Simulation summary

PET-OMat-S (machine-learned potential) gives Mn2CaRb2Te4 [C2/m] a volume of 36.0 Å³/atom.
DFT (LDA) gives CS2 [P4_2/mnm] (under 4 GPa) a mean electron effective mass of 0.58 m_e.
DFT-HSE06 gives La4Li4SiGe3 [C2] a theoretical band gap of 0.00 eV.
DFT-PBEsol predicts that Pd5Fe2 [C2/c] (-1.6% strain applied along the [010] axis) has a density of states within about 0.4 eV of the Fermi level of 0.853 states/eV per atom, a spin polarisation near the Fermi level of -54.39 %, a largest spin moment on one atom of 3.127 μB, an energy relative to the unstrained cell of 2.101 meV/atom and a uniaxial stress, positive in tension of -3.127 GPa.
r2SCAN+SOC predicts that LaFeSi [P4/nmm] (+1.5% biaxial strain in the (100) plane) has a volume of 20.5 Å³/atom.
DFT-PBEsol gives Ba3As2S8 [P-3m1] (+0.75% biaxial strain parallel to (0001)) a volume of 26.0 Å³/atom.
DFT (LDA) predicts that PdPtSe3S [C2/m] (ordered P-1 structure with 46% unlike-atom pairs) (remark: doubtful: the cells may differ in a second way, such as a distortion that only some of them made, so their differences needn't come from the stated change) has a theoretical band gap of 0.00 eV.
SCAN predicts that ReMnB8 [P2/m] (remark: doubtful: it includes the strain energy of another functional's geometry) has a formation energy of -0.12 eV/atom.
DFT-r2SCAN gives Ga3Co2Ni [P4/mmm] a formation energy of -0.25 eV/atom.
DFT-r2SCAN gives In5BP4Sb2 [Pm] a volume of 25.7 Å³/atom.
DFT-r2SCAN gives FeCSi [C2/m] (ferromagnetic (010) sheets with alternating magnetization) a net magnetic moment of 0.00 μB/atom.
DFT-r2SCAN predicts that ordered In0.25Al0.75P [Amm2] (in the GaAl3P4 lattice) has a mean electron effective mass of 0.32 m_e.
MS1 predicts that RuCeSbO [P4/nmm] has a formation energy of -1.74 eV/atom.
MN12-SX gives InTlPd4Hf4Sb2 [I-4] a theoretical smallest direct gap of 0.660 eV.
r2SCAN+D4 predicts that CuInSbSe4 [Imma] (on the lattice of CuInSbS4) has a theoretical band gap of 0.00 eV.
PET-MAD-S 1.6 (machine-learned potential) gives In2Ga3N5 [R3m] (+1% uniaxial strain along [11-20]) an energy relative to the unstrained cell of 0.810 meV/atom and a uniaxial stress, positive in tension of 2.021 GPa.
DFT (LDA) gives K4ThSe4 [C2/m] (remark: doubtful: it includes the strain energy of another functional's geometry) a formation energy of -1.38 eV/atom.
r2SCAN+D3(BJ) predicts that Zn2MgO3 [P3m1] has a theoretical band gap of 1.72 eV. Experiment gives Zn2MgO3 (alloy, P63mc) a band gap of 3.99 eV (film, optical transmission).
HSE12 gives NbLaBa2O6 [C2/m] ([010]–[100] shear strain: +4.5%) a theoretical band gap of 5.09 eV.
SCAN predicts that Ag2MgC2O6 [P-3] (remark: doubtful) has a hole mass (harmonic mean over directions) of 2.171 m_e.
DFT-r2SCAN gives MoNb2O8 [Cmm2] (+3% biaxial strain parallel to (001)) (remark: doubtful) a mean electron effective mass of 2.59 m_e.
SG4 gives trigonal BaSi2 [P-3m1] a density of states within about 0.2 eV of the Fermi level of 0.400 states/eV per atom and a mean Fermi velocity of 5.864 10⁵ m/s.
DFT-r2SCAN gives InAlAsSb [P21/m] a density of states within about 0.2 eV of the Fermi level of 0.349 states/eV per atom.
PET-OMat-S (machine-learned potential) gives Sn2BiGaSe2S3 [Cm] a formation energy of -0.40 eV/atom.
r2SCAN+D3(BJ) gives ReVTi2S8 [Imm2] a density of states within about 0.4 eV of the Fermi level of 0.272 states/eV per atom, a shear modulus (Hill average) of 30.33 GPa, a Young's modulus (Hill average) of 76.48 GPa and a Poisson's ratio (Hill average) of 0.261.
DFT-r2SCAN gives palmierite-type V2Sr3O8 (-1.5% strain applied along the [1-100] axis) (remark: doubtful) a mean electron effective mass of 2.18 m_e.
DFT-PBEsol predicts that ZrLaSbO6 [P312] has a volume of 14.4 Å³/atom.
rev-vdW-DF2 gives NiGe2F6 [C2/m] a density of 3.861 g/cm³, a mean distance to the nearest neighbour of 1.913 Å, a lattice constant a of 8.217 Å, a lattice constant b of 5.531 Å, a lattice constant c of 6.030 Å and a β of the conventional cell of 93.65 °.
r2SCAN+D3(BJ) gives MnO3Cl [Cmc2_1] a theoretical smallest direct gap of 2.074 eV.
LAK predicts that MnP-type IrSi ([010] axis strained by +4.5%, remaining dimensions unchanged) has a density of states within about 0.2 eV of the Fermi level of 0.491 states/eV per atom.
rev-vdW-DF2 gives SbAlCl6 [C2/m] (+1% biaxial strain in the (010) plane, other dimensions held) a theoretical band gap of 3.19 eV.
r2SCAN+rVV10 gives GeClBr [C2/m] (under 2 GPa) a mean electron effective mass of 0.43 m_e.